formula  symmetry  system  method  calculated E$_g$ [eV]  experimental value
tetragonal Ta$_4$Mo$_5$  I4/mmm, #139  -  r²SCAN+SOC  0.00  -
V$_5$Mo$_2$  -  film, in (100) orientation,, about 9 Å thick ({332} on the underlying cubic axes)  HISS  0.00  -
orthorhombic Cu$_2$GeS$_2$Se  Imm2, #44  (010)-oriented surface, 11.2 Å film  PBEsol  0.00  -
orthorhombic CaZnAl  Imm2, #44  (100)-oriented surface, 6.8 Å film  HSE06  0.00  -
orthorhombic Ta$_3$Pd  Cmmm, #65  (100)-oriented surface, 6.9 Å film  HSE12s  0.00  -
ordered IrI0.5Br2.5  No. 1  -  RS-DDH+SOC  2.71  -
hexagonal Sc$_3$RhIn$_3$Sn$_2$  P$\bar{6}$2m, #189  -  PBEsol+DMFT  0.00  -
cubic Mg$_6$Bi$_2$N  Fm$\bar{3}$m, #225  (111)-oriented surface, 5.2 Å film  PBEsol  0.00  -
LaYO4  Cm  (010) surface, 5.9 Å film  r²SCAN+D3(BJ)  2.93  -
rhombohedral VRuTe$_3$  R$\bar{3}$, #148  -  PBEsol  0.00  -
tetragonal InAl$_4$N$_4$As  I$\bar{4}$, #82  -  LDA  1.53  -
Zn3BiI3  Pm  -  QSGW  1.72  -
PdTl2  I4/mcm  -  r2SCAN  0.00  band gap 0 eV (C16, a metal, no gap)
CsK2I2Br  Cmmm  -  PBEsol  3.75  -
orthorhombic Ga$_2$In$_2$B$_2$AsSb$_5$  Pmm2, #25  -  HSE12s  0.33  -
monoclinic FeCo$_2$Pt$_5$Ni$_2$  P2/m, #10  (110)-oriented surface, 9.2 Å film  HSE06  0.00  -
W$_2$IrRh  -  film, in (110) orientation,, about 8 Å thick  HSEsol  0.00  -
orthorhombic Ca$_2$MgO$_3$  Immm, #71  (001)-oriented surface, 9.8 Å film  HSE06  3.10  -
AgInS2  Pna21  (100) surface, 7.0 Å film  HSE06  2.14  bulk AgInS2 (Pna21): band gap 1.94 eV (powder, diffuse reflectance)
Zr4NbPd3  -  (110) film, about 7 Å thick, with Pt for the outermost Pd  HSE06  0.00  -
Ac4Cu4O4SeS3  I4mm  -  HSE06  2.70  -
trigonal K$_2$AgCoH$_6$  P$\bar{3}$m1, #164  (11$\bar{2}$0)-oriented surface, 11.2 Å film  r²SCAN+rVV10  1.70  -
La6AlTe2  P-62m  (10-10) surface, 14.9 Å film  HSE06  0.00  -
rhombohedral Ru  R$\bar{3}$m, #166  (0001)-oriented surface, 17.1 Å film  HISS  0.00  bulk Ru (phase not stated): band gap 0 eV (a metal, no gap)